How well do first-principles methods describe C25H23NO (C2)?

Volume. Calculations give 9.138 Å³/atom with rVV10. In the lab it is 9.46 Å³/atom (150 K, diffraction).